First-principles data

When corundum-type vanadium trioxide (+2% uniaxial strain along [1-100]) is calculated with GGA-PBE, the volume is 9.9 Å³/atom. Experimentally, unstrained V2O3 (R-3c) has a volume of 9.88 Å³/atom (diffraction).
We ran GGA-PBE on ordered Mg₀.₅Zn₀.₅O [P3m1] (+2.4% biaxial strain in the (0001) plane, other dimensions held) and found that its energy relative to the unstrained cell is 11.83 meV/atom and its mean in-plane stress, positive in tension is 6.316 GPa.
We ran PET-OMAD-S (machine-learned potential) on Pb2SnTiO6 [P21/c] (+3% biaxial strain in the (001) plane) and found that its energy relative to the unstrained cell is 19.22 meV/atom and its mean in-plane stress, positive in tension is 7.703 GPa.
When AuAlSn₂O₆ [Pmm2] (at 5 GPa) is calculated with PET-OMat-S (machine-learned potential), the volume is 12.8 Å³/atom.